Relaxed structures from a DFT study of C on S's site in ZnS (F-43m)

They can include metastable forms and reference structures, such as a clean host or a free molecule. Learned potentials proposed many of the starting structures, and made any amorphous part.

A periodic cell (CS63Zn64, charge +4), relaxed in r2SCAN with forces of up to 0.19 eV/Å left:
128
Lattice="-10.7802 0 10.7802 0 10.7802 10.7802 -10.7802 10.7802 0" pbc="T T T"
Zn -8.088 5.386 2.712
Zn -3.02 5.72 3.025
Zn -7.724 10.451 3.05
Zn -10.869 13.508 3.107
S -4.026 3.981 4.044
S -6.719 6.74 4.039
S -9.444 9.42 4.055
S -12.163 12.032 4.13
Zn -10.76 5.429 5.338
Zn -5.384 5.391 5.393
Zn -8.046 8.075 5.416
Zn -10.746 10.735 5.492
Zn -8.076 13.446 5.461
Zn -13.474 13.466 5.481
Zn -10.782 16.175 5.472
S -6.702 4.019 6.707
S -4.023 6.731 6.729
S -9.43 6.755 6.72
S -6.71 9.438 6.747
S -14.823 12.096 6.745
S -12.143 9.409 6.754
S -9.423 12.114 6.769
S -12.115 14.81 6.765
Zn -10.633 2.882 7.826
Zn -2.829 10.57 7.934
Zn -7.971 5.477 7.96
Zn -10.77 8.108 8.076
Zn -5.372 8.072 8.076
Zn -13.464 10.78 8.107
Zn -8.081 10.757 8.104
Zn -16.118 13.476 8.058
Zn -10.774 13.465 8.126
Zn -5.459 13.473 8.066
Zn -13.476 16.169 8.093
Zn -8.098 16.162 8.099
Zn -10.783 18.823 8.113
S -9.347 4.086 9.313
S -12.149 6.734 9.425
S -6.711 6.736 9.434
S -14.817 9.416 9.432
S -9.427 9.411 9.445
S -17.484 12.087 9.416
S -12.121 12.115 9.444
S -6.742 12.123 9.437
S -14.814 14.813 9.435
S -9.428 14.816 9.442
S -12.121 17.499 9.445
S -4.034 9.415 9.47
Zn -7.694 3.023 10.443
Zn -10.493 5.656 10.484
Zn -3.173 13.514 10.659
C -11.332 1.636 10.752
Zn -13.454 8.129 10.791
Zn -8.052 8.097 10.774
Zn -16.097 10.784 10.791
Zn -10.763 10.787 10.782
Zn -5.448 10.75 10.771
Zn -13.446 13.478 10.779
Zn -8.1 13.468 10.786
Zn -10.779 16.145 10.79
Zn -16.108 16.201 10.772
Zn -5.512 16.239 10.806
Zn -13.472 18.809 10.784
Zn -8.107 18.831 10.802
Zn -10.716 21.335 10.889
S -11.576 3.025 11.689
S -14.828 6.748 12.104
S -9.429 6.727 12.145
S -17.504 9.433 12.102
S -12.12 9.44 12.13
S -6.742 9.417 12.14
S -14.793 12.122 12.13
S -9.43 12.124 12.132
S -4.083 12.105 12.142
S -12.123 14.817 12.136
S -6.753 14.825 12.134
S -9.43 17.5 12.137
S -17.484 14.833 12.157
S -14.816 17.517 12.151
S -12.137 20.156 12.18
Zn -16.153 8.099 13.485
Zn -10.788 8.125 13.464
Zn -13.457 10.784 13.483
Zn -8.095 10.78 13.469
Zn -16.1 13.462 13.47
Zn -10.772 13.477 13.467
Zn -5.456 13.474 13.479
Zn -18.837 16.193 13.475
Zn -13.466 16.157 13.473
Zn -10.762 18.791 13.498
Zn -16.176 18.859 13.481
Zn -13.499 21.528 13.481
S -12.095 6.726 14.828
S -14.804 9.435 14.836
S -9.427 9.419 14.817
S -12.12 12.13 14.819
S -6.741 12.109 14.823
S -14.825 14.826 14.828
S -9.43 14.82 14.827
S -17.524 17.513 14.825
S -12.146 17.522 14.825
S -14.839 20.215 14.817
S -17.475 12.158 14.858
S -20.173 14.835 14.857
Zn -10.779 10.778 16.123
Zn -13.468 13.473 16.128
Zn -8.071 13.475 16.133
Zn -13.457 8.093 16.185
Zn -8.085 8.086 16.17
Zn -16.117 10.784 16.219
Zn -5.402 10.773 16.172
Zn -16.172 16.175 16.166
Zn -13.489 18.878 16.158
S -12.077 9.411 17.516
S -9.424 12.109 17.491
S -17.531 14.837 17.508
S -12.153 14.879 17.463
S -20.203 17.526 17.533
S -14.844 17.544 17.498
S -17.535 20.219 17.52
S -14.787 12.159 17.558
Zn -8.087 10.783 18.847
Zn -13.486 16.221 18.808
Zn -16.181 18.882 18.855
S -12.275 12.416 20.089
S -14.962 14.981 20.137
S -17.558 17.562 20.197
S -20.202 20.222 20.233

A periodic cell (CS63Zn64, charge -1, atomic moments summing to 0.7 μB), relaxed in r2SCAN:
128
Lattice="-10.7802 0 10.7802 0 10.7802 10.7802 -10.7802 10.7802 0" pbc="T T T"
Zn -8.088 5.398 2.691
Zn -10.784 8.118 2.691
Zn -13.409 10.793 2.68
S -4.031 4.034 4.035
S -6.733 6.728 4.045
S -9.42 9.432 4.036
S -12.031 12.172 3.954
Zn -10.778 10.788 5.341
Zn -13.423 13.452 5.339
Zn -8.091 2.69 5.399
Zn -10.784 5.394 5.39
Zn -5.386 5.38 5.39
Zn -13.473 8.093 5.386
Zn -8.092 8.099 5.375
Zn -16.161 10.784 5.392
S -6.742 4.036 6.745
S -9.433 6.737 6.739
S -4.043 6.734 6.737
S -6.735 9.431 6.739
S -12.129 9.45 6.727
S -14.822 12.147 6.737
S -9.431 12.128 6.724
S -12.122 14.816 6.73
Zn -10.801 2.686 8.115
Zn -13.477 5.39 8.085
Zn -8.1 5.375 8.102
Zn -16.172 8.093 8.088
Zn -10.785 8.098 8.073
Zn -5.391 8.087 8.089
Zn -18.866 10.788 8.132
Zn -13.484 10.784 8.082
Zn -8.088 10.788 8.073
Zn -16.222 13.452 8.135
Zn -10.774 13.47 8.074
Zn -13.479 16.161 8.084
S -9.448 4.041 9.445
S -6.742 6.732 9.436
S -12.141 6.759 9.424
S -9.43 9.435 9.431
S -4.04 9.432 9.434
S -14.845 9.456 9.44
S -12.13 12.129 9.432
S -6.737 12.127 9.433
S -14.833 14.814 9.439
S -9.435 14.821 9.431
S -12.131 17.508 9.43
S -17.612 12.171 9.52
Zn -13.423 2.687 10.773
Zn -16.166 5.392 10.776
Zn -10.799 5.397 10.766
Zn -18.861 8.117 10.784
Zn -13.492 8.101 10.775
Zn -8.088 8.082 10.783
Zn -16.235 10.793 10.794
Zn -10.783 10.781 10.777
Zn -5.377 10.788 10.783
Zn -13.487 13.469 10.787
Zn -8.084 13.479 10.778
Zn -16.198 16.147 10.798
Zn -10.777 16.178 10.784
Zn -13.451 18.887 10.794
Zn -21.327 10.936 10.935
Zn -19.172 13.39 11.011
S -12.077 4.019 12.135
S -14.82 6.736 12.13
S -9.432 6.736 12.128
S -12.13 9.436 12.129
S -6.734 9.435 12.126
C -20.213 12.039 12.128
S -14.839 12.13 12.131
S -9.432 12.127 12.127
S -4.025 12.129 12.124
S -17.567 14.799 12.12
S -12.131 14.821 12.126
S -6.734 14.821 12.129
S -14.825 17.516 12.126
S -9.433 17.52 12.128
S -12.089 20.238 12.094
S -17.555 9.458 12.16
Zn -21.252 13.391 13.242
Zn -19.097 10.935 13.318
Zn -13.447 5.366 13.456
Zn -16.194 8.107 13.461
Zn -10.777 8.082 13.471
Zn -13.488 10.789 13.472
Zn -8.082 10.781 13.477
Zn -16.222 13.468 13.483
Zn -10.782 13.479 13.476
Zn -5.378 13.469 13.467
Zn -18.846 16.178 13.489
Zn -13.479 16.173 13.479
Zn -16.153 18.882 13.48
S -12.123 6.732 14.819
S -14.825 9.431 14.822
S -9.434 9.435 14.824
S -17.551 12.091 14.795
S -12.128 12.128 14.823
S -6.735 12.129 14.823
S -20.196 14.822 14.811
S -14.833 14.818 14.815
S -9.431 14.821 14.825
S -17.503 17.539 14.831
S -12.128 17.521 14.82
S -14.799 20.237 14.815
Zn -16.192 10.799 16.148
Zn -18.843 13.466 16.139
Zn -13.474 8.086 16.165
Zn -10.777 10.788 16.181
Zn -13.483 13.479 16.17
Zn -21.545 16.155 16.153
Zn -16.168 16.171 16.17
Zn -18.86 18.877 16.181
S -12.129 9.431 17.516
S -14.822 12.121 17.518
S -9.433 12.128 17.531
S -17.514 14.822 17.519
S -12.13 14.822 17.516
S -20.211 17.517 17.516
S -14.822 17.524 17.518
S -17.515 20.23 17.527
Zn -13.452 10.799 18.887
Zn -16.163 13.479 18.865
Zn -18.861 16.174 18.865
Zn -21.553 18.88 18.88
S -12.093 12.091 20.24
S -14.811 14.817 20.221
S -17.516 17.52 20.216
S -20.223 20.212 20.218

A periodic cell (CS63Zn64, charge +3, atomic moments summing to 0.5 μB), relaxed in r2SCAN:
128
Lattice="-10.7802 0 10.7802 0 10.7802 10.7802 -10.7802 10.7802 0" pbc="T T T"
Zn -10.732 10.662 0.193
Zn -3.003 5.675 3.009
Zn -7.728 10.448 3.054
Zn -10.977 13.605 3.073
S -4.027 3.97 4.044
S -6.714 6.728 4.035
S -9.451 9.413 4.054
S -12.161 12.029 4.109
Zn -5.379 5.379 5.391
Zn -8.044 8.07 5.407
Zn -2.674 8.102 5.428
Zn -10.765 10.733 5.487
Zn -13.476 13.435 5.473
Zn -8.092 13.435 5.46
Zn -10.782 16.169 5.488
S -6.694 4.008 6.702
S -9.425 6.749 6.704
S -4.021 6.72 6.731
S -6.707 9.43 6.743
S -12.133 9.377 6.763
S -14.819 12.068 6.751
S -9.431 12.095 6.776
S -12.127 14.791 6.768
Zn -7.978 5.471 7.963
Zn -10.775 8.04 8.103
Zn -5.361 8.074 8.084
Zn -13.466 10.737 8.105
Zn -8.08 10.734 8.11
Zn -2.745 10.666 8.057
Zn -10.781 13.446 8.128
Zn -16.127 13.454 8.06
Zn -5.449 13.468 8.08
Zn -13.483 16.154 8.104
Zn -8.1 16.153 8.108
Zn -10.786 18.852 8.139
S -9.339 4.073 9.25
S -6.707 6.729 9.431
S -14.819 9.386 9.441
S -9.435 9.386 9.44
S -17.479 12.069 9.416
S -12.129 12.091 9.441
S -6.745 12.106 9.44
S -14.826 14.796 9.443
S -9.432 14.8 9.446
S -12.124 6.656 9.453
S -4.028 9.411 9.474
S -12.126 17.488 9.451
Zn -7.756 2.988 10.424
Zn -10.662 5.33 10.645
Zn -3.087 13.495 10.686
C -11.206 1.767 10.799
Zn -8.095 8.041 10.777
Zn -13.433 8.076 10.771
Zn -5.451 10.727 10.783
Zn -16.095 10.771 10.792
Zn -10.767 10.759 10.776
Zn -8.102 13.447 10.79
Zn -13.45 13.463 10.774
Zn -10.784 16.133 10.793
Zn -16.137 16.175 10.784
Zn -5.499 16.21 10.798
Zn -13.476 18.801 10.797
Zn -8.127 18.843 10.791
S -11.629 3.247 11.689
S -14.829 6.736 12.104
S -9.474 6.658 12.109
S -17.503 9.422 12.106
S -12.121 9.412 12.128
S -6.766 9.38 12.137
S -14.795 12.112 12.133
S -9.434 12.098 12.132
S -4.09 12.084 12.137
S -17.527 14.801 12.146
S -12.129 14.802 12.139
S -6.755 14.806 12.134
S -9.431 17.49 12.135
S -14.832 17.497 12.155
S -12.146 20.148 12.184
Zn -10.774 8.076 13.444
Zn -8.094 5.402 13.47
Zn -16.153 8.094 13.487
Zn -13.447 10.77 13.476
Zn -8.097 10.752 13.474
Zn -16.126 13.454 13.459
Zn -10.77 13.46 13.466
Zn -5.448 13.45 13.467
Zn -13.478 16.142 13.479
Zn -8.084 16.157 13.485
Zn -16.194 18.84 13.492
Zn -10.775 18.788 13.488
Zn -13.518 21.513 13.476
S -12.094 6.719 14.844
S -14.799 9.429 14.838
S -9.44 9.39 14.811
S -12.123 12.119 14.822
S -6.741 12.091 14.816
S -14.844 14.81 14.824
S -9.423 14.807 14.815
S -17.545 17.491 14.831
S -12.152 17.512 14.818
S -14.851 20.194 14.829
S -17.473 12.146 14.871
S -20.194 14.821 14.872
Zn -10.774 10.767 16.129
Zn -13.471 13.475 16.137
Zn -8.066 13.463 16.135
Zn -10.757 16.197 16.107
Zn -16.093 10.784 16.234
Zn -16.181 16.162 16.171
Zn -18.877 18.853 16.178
Zn -13.49 18.861 16.166
Zn -16.195 21.536 16.181
S -12.154 14.894 17.433
S -12.09 9.433 17.541
S -9.422 12.106 17.476
S -17.541 14.822 17.515
S -14.852 17.528 17.502
S -17.55 20.205 17.532
S -14.773 12.155 17.577
S -20.214 17.525 17.558
Zn -10.712 13.601 18.632
Zn -13.49 16.201 18.818
Zn -8.116 10.78 18.857
Zn -16.189 18.865 18.858
S -12.209 12.462 20.096
S -14.947 14.945 20.16
S -17.562 17.551 20.212
S -20.241 20.259 20.277

A periodic cell (CS26Zn27, charge +3, atomic moments summing to 0.6 μB), relaxed in r2SCAN with forces of up to 0.15 eV/Å left:
54
Lattice="-8.0852 0 8.0852 0 8.0852 8.0852 -8.0852 8.0852 0" pbc="T T T"
Zn -5.406 5.395 0.081
Zn -7.976 7.955 0.167
Zn -5.354 2.703 2.65
Zn -8.084 5.438 2.652
Zn -2.874 5.684 3.019
Zn -5.032 7.922 3.104
Zn -8.204 10.86 3.232
S -3.964 4.011 4.032
S -6.761 6.833 4.021
S -9.512 9.344 4.195
Zn -5.265 5.516 5.299
Zn -10.788 5.428 5.373
Zn -2.582 7.992 5.453
Zn -8.085 8.072 5.534
Zn -10.84 10.757 5.541
Zn -5.353 10.767 5.565
Zn -8.058 13.442 5.56
S -6.694 4.192 6.475
S -9.475 6.695 6.806
S -3.977 6.762 6.785
S -12.242 9.383 6.796
S -6.728 9.415 6.824
S -9.453 12.097 6.814
Zn -5.765 2.602 7.844
Zn -7.935 5.437 7.944
C -7.99 1.907 8.148
Zn -10.77 8.137 8.102
Zn -5.389 8.069 8.139
Zn -8.083 10.778 8.147
Zn -2.799 10.779 8.056
Zn -10.883 13.357 8.146
S -8.715 3.224 9.109
S -6.753 6.683 9.447
S -3.998 9.422 9.434
S -12.372 11.951 9.352
S -9.483 14.824 9.425
S -12.114 6.781 9.491
S -9.452 9.434 9.459
S -6.731 12.135 9.47
Zn -8.053 8.126 10.728
Zn -10.843 10.821 10.691
Zn -13.48 13.424 10.76
Zn -10.808 16.149 10.808
S -9.515 12.21 12.007
S -6.691 9.431 12.066
S -12.163 14.784 12.104
S -9.29 6.732 12.192
S -11.965 9.497 12.314
S -14.747 12.126 12.279
Zn -7.984 10.984 13.141
Zn -5.391 8.068 13.431
S -9.155 9.741 14.835
S -12.102 12.207 14.896
S -14.783 14.848 14.895

A periodic cell (CS26Zn27, charge -1, atomic moments summing to 0.7 μB), relaxed in r2SCAN:
54
Lattice="-8.0852 0 8.0852 0 8.0852 8.0852 -8.0852 8.0852 0" pbc="T T T"
Zn -7.967 8.232 0.279
Zn -8.082 5.398 2.719
Zn -2.697 5.388 2.692
Zn -10.769 8.088 2.701
S -4.041 4.024 4.045
S -6.699 6.754 3.998
S -9.38 9.469 3.961
Zn -8.067 8.104 5.312
Zn -10.781 5.397 5.387
Zn -5.415 5.387 5.389
Zn -10.781 10.747 5.387
Zn -8.084 2.684 5.463
Zn -13.496 8.105 5.461
S -4.043 6.725 6.734
S -9.426 6.769 6.704
S -6.733 9.434 6.714
S -9.434 12.109 6.73
S -6.709 4.012 6.792
S -12.183 9.471 6.813
Zn -8.094 5.403 8.045
Zn -10.797 8.091 8.07
Zn -5.393 8.091 8.073
Zn -8.082 10.774 8.083
Zn -10.781 13.471 8.084
Zn -13.667 10.689 8.421
S -9.44 4.047 9.398
S -12.121 6.714 9.414
S -6.737 6.736 9.431
C -14.822 9.357 9.428
S -9.436 9.43 9.438
S -4.039 9.431 9.421
S -6.737 12.122 9.43
S -9.441 14.797 9.447
S -12.118 12.13 9.464
Zn -7.904 2.602 10.442
Zn -13.603 8.226 10.497
Zn -8.086 8.088 10.785
Zn -10.784 10.777 10.819
Zn -5.394 10.774 10.777
Zn -13.467 13.487 10.812
S -9.433 6.725 12.129
S -12.148 9.379 12.083
S -6.744 9.433 12.145
S -14.85 12.098 12.068
S -9.417 12.109 12.158
S -12.134 14.853 12.157
Zn -13.477 10.771 13.395
Zn -10.783 8.106 13.473
Zn -16.148 13.47 13.47
S -12.142 12.109 14.788
S -9.413 9.377 14.864
S -14.863 14.841 14.862
Zn -10.777 10.779 16.126
Zn -13.482 13.485 16.139

A periodic cell (CS26Zn27, charge +4), relaxed in HSE06 with forces of up to 0.17 eV/Å left:
54
Lattice="-8.0852 0 8.0852 0 8.0852 8.0852 -8.0852 8.0852 0" pbc="T T T"
Zn -5.483 5.433 0.096
Zn -5.405 2.689 2.726
Zn -8.049 5.381 2.726
Zn -10.786 8.058 2.728
Zn -2.907 5.639 2.999
Zn -5.053 7.889 3.085
Zn -8.147 10.782 3.119
S -3.975 3.974 4.061
S -6.724 6.756 4.077
S -9.447 9.316 4.155
Zn -7.928 2.88 5.172
Zn -5.281 5.432 5.357
Zn -10.78 5.454 5.379
Zn -2.638 7.96 5.432
Zn -13.471 8.1 5.408
Zn -8.041 8.069 5.514
Zn -10.724 10.746 5.475
Zn -5.405 10.767 5.488
Zn -8.069 13.42 5.496
S -6.651 4.072 6.671
S -9.453 6.716 6.793
S -3.984 6.718 6.8
S -12.088 9.366 6.777
S -6.712 9.416 6.815
S -9.408 12.088 6.802
Zn -5.02 2.985 7.812
Zn -7.815 5.615 7.863
C -8.665 1.639 8.06
Zn -5.369 8.069 8.124
Zn -8.049 10.781 8.143
Zn -3.159 10.883 8.062
Zn -10.73 13.44 8.13
Zn -10.702 8.12 8.166
Zn -8.043 15.954 8.199
S -8.86 3.021 8.999
S -6.713 6.713 9.484
S -12.125 6.768 9.467
S -9.393 9.443 9.48
S -4.054 9.412 9.497
S -12.096 12.117 9.505
S -6.727 12.121 9.497
S -9.436 14.778 9.511
Zn -8.066 8.104 10.776
Zn -10.715 10.773 10.798
Zn -13.445 13.484 10.805
S -6.724 9.403 12.141
S -9.456 12.186 12.133
S -12.153 14.843 12.147
S -9.332 6.709 12.173
S -14.771 12.126 12.184
S -12.007 9.489 12.276
S -9.614 9.798 14.712
S -12.25 12.313 14.799
S -14.822 14.849 14.858

A periodic cell (CS26Zn27, charge +3, net moment 1 μB), relaxed in HSE06 with forces of up to 0.12 eV/Å left:
54
Lattice="-8.0852 0 8.0852 0 8.0852 8.0852 -8.0852 8.0852 0" pbc="T T T"
Zn -5.47 5.436 0.077
Zn -8.031 7.996 0.197
Zn -8.057 5.392 2.695
Zn -2.89 5.654 3.016
Zn -5.03 7.91 3.09
Zn -8.249 10.885 3.099
S -3.962 3.967 4.043
S -6.718 6.771 4.046
S -9.432 9.304 4.139
Zn -7.99 2.83 5.165
Zn -5.28 5.444 5.337
Zn -10.781 5.436 5.391
Zn -8.044 8.03 5.526
Zn -2.578 8.047 5.531
Zn -10.718 10.729 5.461
Zn -5.406 10.765 5.496
Zn -8.061 13.458 5.524
S -6.631 4.059 6.584
S -9.412 6.65 6.816
S -3.982 6.726 6.783
S -12.081 9.346 6.759
S -6.716 9.398 6.81
S -9.409 12.085 6.798
Zn -5.076 2.948 7.775
Zn -7.952 5.31 7.994
C -8.494 1.792 8.108
Zn -5.406 8.018 8.125
Zn -10.679 8.087 8.133
Zn -8.052 10.766 8.14
Zn -3.059 10.861 8.084
Zn -10.753 13.433 8.128
S -8.917 3.244 9.023
S -6.771 6.647 9.444
S -12.111 6.772 9.472
S -9.397 9.422 9.476
S -4.062 9.376 9.464
S -12.14 12.09 9.48
S -6.723 12.119 9.48
S -9.444 14.781 9.483
Zn -8.045 8.079 10.763
Zn -10.724 10.78 10.783
Zn -5.386 10.761 10.778
Zn -13.478 13.481 10.799
Zn -10.796 16.134 10.802
S -6.71 9.406 12.112
S -9.46 12.206 12.091
S -12.16 14.819 12.148
S -9.338 6.745 12.203
S -14.79 12.131 12.207
S -11.989 9.498 12.293
Zn -5.406 8.088 13.485
S -9.512 9.852 14.732
S -12.233 12.276 14.823
S -14.844 14.893 14.908

A periodic cell (CS26Zn27, charge +2, net moment 2 μB), relaxed in HSE06 with forces of up to 0.25 eV/Å left:
54
Lattice="-8.0852 0 8.0852 0 8.0852 8.0852 -8.0852 8.0852 0" pbc="T T T"
Zn -2.926 5.625 2.968
Zn -5.203 7.902 2.966
Zn -8.141 10.84 3.282
S -4.013 3.971 4.024
S -6.799 6.746 4.036
S -9.509 9.35 4.221
Zn -5.358 5.398 5.324
Zn -10.771 5.388 5.392
Zn -13.471 8.086 5.395
Zn -8.074 8.05 5.524
Zn -10.84 10.782 5.547
Zn -5.348 10.769 5.531
Zn -8.077 13.531 5.546
S -6.722 4.034 6.55
S -4.039 6.733 6.69
S -9.446 6.679 6.821
S -12.218 9.425 6.837
S -6.726 9.415 6.813
S -9.448 12.14 6.799
Zn -7.891 5.415 7.948
Zn -2.71 10.588 7.95
Zn -8.071 0.195 8.088
Zn -5.593 2.68 8.085
Zn -2.728 5.422 8.105
Zn -10.767 8.126 8.099
Zn -5.359 8.055 8.103
Zn -8.091 10.787 8.118
Zn -5.43 13.461 8.097
C -7.448 2.053 8.917
S -8.653 3.252 9.17
S -6.725 6.697 9.444
S -12.151 6.751 9.44
S -9.44 9.431 9.444
S -4.004 9.416 9.442
S -12.225 12.092 9.387
S -6.74 12.132 9.443
S -9.408 14.91 9.389
Zn -8.063 8.102 10.737
Zn -10.808 10.823 10.711
Zn -5.407 10.759 10.736
Zn -8.126 13.503 10.711
Zn -13.444 13.474 10.794
Zn -10.777 16.145 10.796
S -9.357 6.701 12.117
S -6.709 9.4 12.094
S -12.137 9.495 12.128
S -9.48 12.171 12.052
S -12.121 14.813 12.155
S -14.731 12.195 12.306
Zn -8.107 10.801 13.306
Zn -10.784 8.053 13.41
S -9.422 9.408 14.638
S -12.064 12.139 14.911
S -14.816 14.912 14.922

A periodic cell (CS26Zn27, net moment 2 μB), relaxed in HSE06 with forces of up to 0.16 eV/Å left:
54
Lattice="-8.0852 0 8.0852 0 8.0852 8.0852 -8.0852 8.0852 0" pbc="T T T"
Zn -8.072 5.444 2.681
S -4.036 4.027 4.042
S -6.704 6.769 4.026
S -9.407 9.404 4.026
Zn -10.78 5.4 5.387
Zn -5.391 5.389 5.385
Zn -8.067 8.064 5.399
Zn -2.69 8.064 5.391
Zn -10.775 10.777 5.39
S -9.429 6.727 6.75
S -4.042 6.719 6.747
S -6.732 9.43 6.742
S -9.427 12.113 6.741
S -6.735 4.005 6.754
S -12.147 9.406 6.754
Zn -10.782 2.711 8.075
Zn -13.479 5.443 8.101
Zn -8.085 5.372 8.088
Zn -10.784 8.068 8.108
Zn -5.389 8.086 8.089
Zn -13.587 10.655 8.142
Zn -8.073 10.781 8.098
Zn -10.77 13.476 8.096
Zn -7.973 0.248 8.155
S -9.396 3.993 9.446
S -6.737 6.725 9.431
C -14.801 9.336 9.45
S -9.434 9.431 9.436
S -4.039 9.435 9.428
S -12.168 12.071 9.412
S -6.734 12.14 9.432
S -9.391 14.875 9.392
S -12.155 6.779 9.476
Zn -13.579 8.308 10.712
Zn -16.079 10.659 10.706
Zn -10.782 5.388 10.77
Zn -8.082 8.086 10.774
Zn -2.689 8.072 10.756
Zn -10.782 10.79 10.787
Zn -5.396 10.785 10.768
Zn -13.475 13.455 10.77
S -9.421 6.718 12.122
S -12.111 9.437 12.147
S -6.739 9.433 12.121
S -14.821 12.082 12.102
S -9.428 12.158 12.107
S -12.13 14.812 12.11
Zn -5.401 8.069 13.461
Zn -13.456 10.791 13.489
Zn -8.101 10.799 13.453
Zn -16.159 13.475 13.481
S -9.442 9.445 14.805
S -12.132 12.158 14.836
S -14.844 14.866 14.849

A periodic cell (CS26Zn27, charge -2), relaxed in HSE06:
54
Lattice="-8.0852 0 8.0852 0 8.0852 8.0852 -8.0852 8.0852 0" pbc="T T T"
Zn -5.386 2.703 2.697
Zn -8.094 5.431 2.705
Zn -10.743 8.079 2.704
S -4.038 4.048 4.045
S -6.717 6.758 4.022
S -9.417 9.45 4.029
Zn -8.087 2.704 5.435
Zn -10.778 5.388 5.391
Zn -5.423 5.401 5.388
Zn -13.464 8.079 5.425
Zn -8.092 8.079 5.354
Zn -10.778 10.764 5.388
S -9.425 6.729 6.742
S -4.034 6.736 6.731
S -12.135 9.449 6.748
S -6.737 9.43 6.731
S -9.433 12.133 6.736
S -6.702 4.02 6.76
Zn -10.733 2.704 8.08
Zn -8.085 5.349 8.081
Zn -13.462 5.431 8.074
Zn -10.812 8.079 8.075
Zn -5.384 8.087 8.081
Zn -8.086 10.789 8.081
Zn -10.778 13.487 8.116
Zn -15.936 8.325 8.311
Zn -13.694 10.562 8.306
S -6.734 6.729 9.433
S -12.141 6.755 9.449
S -9.435 9.43 9.43
S -4.033 9.43 9.436
C -14.823 9.451 9.428
S -12.143 12.107 9.405
S -6.734 12.133 9.432
S -9.413 14.841 9.416
S -9.409 4.021 9.463
Zn -13.707 8.323 10.541
Zn -15.945 10.564 10.554
Zn -10.778 5.4 10.747
Zn -8.087 8.087 10.783
Zn -10.82 10.79 10.786
Zn -13.468 13.436 10.783
S -9.436 6.737 12.133
S -12.153 9.404 12.098
S -6.732 9.429 12.135
S -14.848 12.108 12.107
S -9.427 12.116 12.128
S -12.128 14.815 12.125
Zn -13.466 10.791 13.431
Zn -10.78 8.136 13.472
Zn -16.137 13.485 13.473
S -12.125 12.116 14.826
S -14.837 14.839 14.839
S -9.403 9.401 14.851

A periodic cell (CS26Zn27, charge -1, net moment 1 μB), relaxed in HSE06:
54
Lattice="-8.0852 0 8.0852 0 8.0852 8.0852 -8.0852 8.0852 0" pbc="T T T"
Zn -8.096 5.41 2.698
Zn -10.73 8.099 2.686
S -4.035 4.024 4.043
S -6.724 6.733 4.032
S -9.351 9.479 3.965
Zn -8.082 8.096 5.346
Zn -8.109 2.695 5.42
Zn -10.777 5.398 5.39
Zn -5.395 5.388 5.39
Zn -13.473 8.097 5.427
Zn -10.78 10.745 5.387
S -4.04 6.728 6.74
S -9.446 6.774 6.729
S -6.733 9.433 6.726
S -9.437 12.107 6.732
S -6.745 4.038 6.756
S -12.205 9.479 6.813
Zn -10.734 2.693 8.065
Zn -13.462 5.411 8.077
Zn -8.108 5.407 8.066
Zn -10.83 8.097 8.091
Zn -5.386 8.096 8.081
Zn -8.082 10.779 8.087
Zn -10.783 13.47 8.097
Zn -15.96 8.235 8.252
Zn -13.761 10.704 8.331
S -9.394 4.024 9.437
S -6.737 6.739 9.43
C -14.821 9.34 9.431
S -9.444 9.433 9.434
S -4.024 9.435 9.425
S -12.162 12.11 9.43
S -6.734 12.128 9.432
S -9.412 14.831 9.408
S -12.148 6.744 9.457
Zn -15.884 10.704 10.532
Zn -13.681 8.234 10.607
Zn -10.775 5.387 10.764
Zn -8.087 8.095 10.781
Zn -10.82 10.777 10.794
Zn -5.39 10.776 10.776
Zn -13.452 13.496 10.795
S -9.43 6.729 12.125
S -12.153 9.387 12.102
S -6.741 9.434 12.14
S -14.807 12.123 12.108
S -9.44 12.119 12.126
S -12.107 14.855 12.136
Zn -13.451 10.777 13.444
Zn -10.78 8.105 13.473
Zn -16.162 13.471 13.47
S -9.401 9.383 14.845
S -12.116 12.118 14.822
S -14.831 14.819 14.826

A periodic cell (CS26Zn27, charge +2), relaxed in HSE06 with forces of up to 0.16 eV/Å left:
54
Lattice="-8.0852 0 8.0852 0 8.0852 8.0852 -8.0852 8.0852 0" pbc="T T T"
Zn -5.409 5.404 0.064
Zn -8.075 7.987 0.354
Zn -5.342 2.694 2.649
Zn -2.83 5.706 3.022
Zn -4.996 7.966 3.095
Zn -8.234 10.864 3.202
S -3.953 4.027 4.005
S -6.757 6.865 3.959
S -9.519 9.326 4.192
Zn -7.979 2.935 5.072
Zn -5.251 5.566 5.259
Zn -10.79 5.429 5.391
Zn -8.076 8.049 5.526
Zn -10.855 10.751 5.521
Zn -5.329 10.753 5.563
Zn -8.046 13.454 5.589
S -6.655 4.247 6.431
S -9.444 6.676 6.821
S -3.942 6.782 6.752
S -12.241 9.404 6.794
S -6.729 9.408 6.82
S -9.464 12.082 6.808
Zn -5.932 2.499 7.779
Zn -7.946 5.325 7.993
Zn -5.376 8.044 8.122
Zn -10.764 8.141 8.078
Zn -8.086 10.773 8.146
Zn -2.731 10.758 8.071
Zn -10.952 13.308 8.127
C -7.875 1.848 8.185
S -8.696 3.223 9.085
S -12.417 11.91 9.315
S -6.744 6.678 9.438
S -3.995 9.405 9.431
S -12.098 6.784 9.486
S -9.456 9.434 9.464
S -6.726 12.131 9.467
S -9.575 14.73 9.453
Zn -8.029 8.128 10.732
Zn -10.869 10.841 10.677
Zn -8.096 13.503 10.74
Zn -13.485 13.388 10.751
Zn -10.841 16.114 10.831
S -9.534 12.215 12.009
S -6.678 9.438 12.077
S -12.211 14.765 12.138
S -9.266 6.762 12.218
S -11.905 9.497 12.344
S -14.757 12.111 12.301
Zn -5.432 8.056 13.486
Zn -10.511 8.094 13.675
S -9.091 9.79 14.809
S -12.086 12.187 14.916
S -14.846 14.881 14.973
